At the PET-OMat-S (machine-learned potential) level, TaVPd<sub>2</sub> in P4mm shows an energy relative to the composition-weighted average of TaPd and VPd in their P4/nmm forms of 5.058 meV per atom.
According to HSE06+D3(BJ), PtV2S6 in C2/m (remark: doubtful: it includes the strain energy of another functional's geometry) has a formation energy of -0.83 eV/atom.
According to HSEsol, a thin film exposing the (110) face of Ti<sub>2</sub>NbSb (thickness ≈ 10 Å, indices referred to the ordered cell) has a workfunction of 4.37 eV.
At the PBEsol level, a neutral vacancy on the S sublattice in ZrAg<sub>3</sub>S<sub>4</sub> in P-43m (32-site supercell) shows a N(E) within ~0.4 eV of E<sub>F</sub> of 0.528 states/eV per atom.
At the DD-r2SCANH level, a neutral vacancy on the Cs sublattice in Cs<sub>2</sub>ZrCl<sub>4</sub>Br<sub>2</sub> in C2/m (36-site supercell) (remark: doubtful: the k-mesh, or the interpolation on it, may be too coarse) shows a calculated widest DOS gap near the Fermi level E<sub>F</sub> of 4.877 eV and a calculated highest occupied to lowest unoccupied eigenvalue gap of 0.100 eV.
According to PBEsol, LiNbO3-type TiNiO<sub>3</sub> (remark: not the ground state) has a magnetic moment of 0.40 Bohr magnetons per atom. As measured, TiNiO3 (R-3) has a saturation moment per atom of 0.446 μB (in a saturating field, 1.5 K, pulsed-field magnetisation).
At the r2SCAN+SOC level, a CaAu<sub>2</sub>Zn<sub>5</sub>(100) slab in Immm (9.5 Å slab) shows a N(E) within ~0.2 eV of E<sub>F</sub> of 0.406 states/eV per atom.
According to r2SCAN, a MnFe<sub>3</sub>PtNi<sub>3</sub>(110) slab in P4mm (9.2 Å slab) has a N(E) within ~0.2 eV of E<sub>F</sub> of 0.604 states/eV per atom, a spin polarization near the Fermi level of -49.13 % and a highest spin magnetic moment among all atomic sites of 4.192 μ_B.
According to WC, a neutral vacancy on the Hf sublattice (site 4 of 4) in Hf<sub>4</sub>CN<sub>3</sub> in C2/m (48-atom supercell, elemental reference states) (remark: doubtful: it includes the strain energy of another functional's geometry) has an E<sub>form</sub> of 5.83 eV.
At the PET-MAD-S 1.6 (machine-learned potential) level, RbTlAu<sub>2</sub>I<sub>4</sub> in I222 shows a lowest optical-branch frequency at the BZ center (negative for an imaginary mode) of 22.29 cm^-1.
According to r2SCAN+D4, a Sr<sub>2</sub>Ag<sub>2</sub>In(100) slab in C2/c (10.2 Å slab) has a N(E) within ~0.2 eV of E<sub>F</sub> of 0.575 states/eV per atom.
At the PBEsol level, substitutional Ag on the Cd site (site 2 of 2) in Cd<sub>2</sub>ZnSe<sub>3</sub> in P3m1 (substitution level 1/8) shows an energy of substitution of 1.57 eV.
According to r2SCAN+D3(BJ), substitutional Bi on the Pt site in Zr<sub>2</sub>PtS<sub>6</sub> in P-3m1 (substitution level 1/4) has an energy of substitution of 1.28 eV.
At the SG4 level, an ordered In<sub>0.5</sub>Ga<sub>0.5</sub>As(110) slab in Amm2 (8.7 Å slab) (remark: doubtful: it includes the strain energy of another functional's geometry) shows a γ<sub>surf</sub> of 0.48 J/m².
At the HSE06 level, Ag4Hg2SiGeSe4Te4 in C2 shows a calculated bandgap of 0.95 eV.
According to r2SCAN, a TiMoCu(100) slab in P4/nmm (7.8 Å slab) has a N(E) within ~0.2 eV of E<sub>F</sub> of 0.919 states/eV per atom.
According to HSE06, SrH<sub>4</sub>O<sub>2</sub>I<sub>2</sub> in C2/m has a lattice constant a of 10.80 Å, a b-axis length of 9.921 Å and a unit cell dimension c of 4.837 Å.
According to r2SCAN, a neutral vacancy on the Al sublattice (site 3 of 6) in ordered Sc<sub>0.125</sub>In<sub>0.125</sub>Al<sub>0.75</sub>N in P3m1 (48-atom supercell, elemental reference states) has an E<sub>form</sub> of 9.17 eV.
According to LDA, ordered KCaAs<sub>0.25</sub>P<sub>0.75</sub> in I4mm (remark: doubtful: it includes the strain energy of another functional's geometry) has an energy relative to the composition-weighted average of KCaAs and KCaP in their P4/nmm forms of 0.677 meV per atom.
According to r2SCAN, Ti2ZnSn in I4/mmm has a N(E) within ~0.4 eV of E<sub>F</sub> of 0.706 states/eV per atom.
At the r2SCAN level, substitutional S on the As site (site 4 of 8) in ordered In<sub>0.375</sub>Ga<sub>0.25</sub>Al<sub>0.375</sub>As in Cm (substitution level 1/24) (remark: doubtful) shows an energy of substitution of 0.37 eV.
At the HSE06 level, a neutral Sr-on-Ga antisite in SrPt3Ga2 in P6/mmm (36-atom cell, from the pure elements) (remark: doubtful: it includes the strain energy of another functional's geometry) shows an E<sub>form</sub> of 3.19 eV.
According to r2SCAN, InGaAlN<sub>3</sub> in P3m1 has a lattice constant a of 3.263 Å and a unit cell dimension c of 8.082 Å.
At the HISS level, Ba<sub>5</sub>Ga<sub>2</sub>Al<sub>3</sub>Sn in P-6m2 shows a N(E) within ~0.4 eV of E<sub>F</sub> of 0.324 states/eV per atom.